DFT results

Formula, Space group, Theory, Average volume per atom [Å3/atom], measured
SnPt3, P63/mmc, r2SCAN, 16.4, SnPt3 (Pm-3m): volume 16.00 Å³/atom (diffraction)